{"compound": "Ca₃Tl₃SeS₂Cl₃", "space_group": "Cm", "method": "r²SCAN+rVV10", "remark": "doubtful", "effective mass of electrons [mₑ]": 1.14}
{"compound": "RhCu", "space_group": "Pm-3m", "method": "optB88-vdW", "magnetic moment [Bohr magnetons per atom]": 0.46}
{"compound": "InSbTe₂", "space_group": "P4/mmm", "method": "DFT (PBEsol)", "remark": "without LO-TO splitting", "highest optical phonon frequency at Γ [cm^-1]": 117}
{"compound": "InAlN2", "space_group": "P3m1", "system": "+0.5% biaxial strain in the (11-20) plane", "method": "OFR2", "average volume per atom [A^3/atom]": 13.0}
{"compound": "MgScInGa", "space_group": "Pmmm", "method": "DFT (PBEsol)", "remark": "without LO-TO splitting", "highest optical phonon frequency at Γ [cm^-1]": 284}
{"compound": "InAlB₂P₄", "space_group": "Pmm2", "system": "at a pressure of 2.5 GPa", "method": "DFT-LDA", "lowest optical phonon frequency at Γ (imaginary shown as negative) [cm^-1]": 78.46}
{"compound": "Ag₄Al", "space_group": "I4/m", "method": "DFT-LDA", "ΔHf [eV/atom]": -0.09}
{"compound": "Y₂NiZnSi₂", "space_group": "Pmm2", "method": "r²SCAN+rVV10", "ΔHf [eV/atom]": -0.80}
{"compound": "NbN", "space_group": "I4₁md", "system": "-1.2% (001) biaxial strain", "method": "DFT (PBEsol)", "average volume per atom [A^3/atom]": 10.5, "expt.": "unstrained NbN (Fm-3m): volume = 10.50 Å³/atom (diffraction)"}
{"compound": "Pd₅Al", "space_group": "P4/mmm", "method": "LAK", "average volume per atom [A^3/atom]": 15.8}
{"compound": "BaPbTe₂", "space_group": "R3m", "method": "r2SCAN meta-GGA", "ΔHf [eV/atom]": -1.24}
{"compound": "TiZr₂S₂Se₄", "space_group": "C2/m", "system": "+0.75% (010) biaxial strain", "method": "rVV10", "ΔE vs. the undeformed cell [meV/atom]": 0.701, "average in-plane normal stress (+ tensile, − compressive) [GPa]": 0.625}
{"compound": "BaVN₃", "space_group": "Cmcm", "method": "LAK", "N(E) within ~0.4 eV of EF [states/eV per atom]": 0.147}
{"compound": "Ta₅TiC₃", "space_group": "P3m1", "method": "DFT (PBEsol)", "average volume per atom [A^3/atom]": 13.5}
{"compound": "LaCo₃Al₂", "space_group": "P6/mmm", "method": "HSE06 hybrid DFT", "remark": "doubtful", "average volume per atom [A^3/atom]": 16.9}
{"compound": "LaBiFe2O6", "space_group": "R32", "method": "AM05+U", "magnetic moment [Bohr magnetons per atom]": 1.00}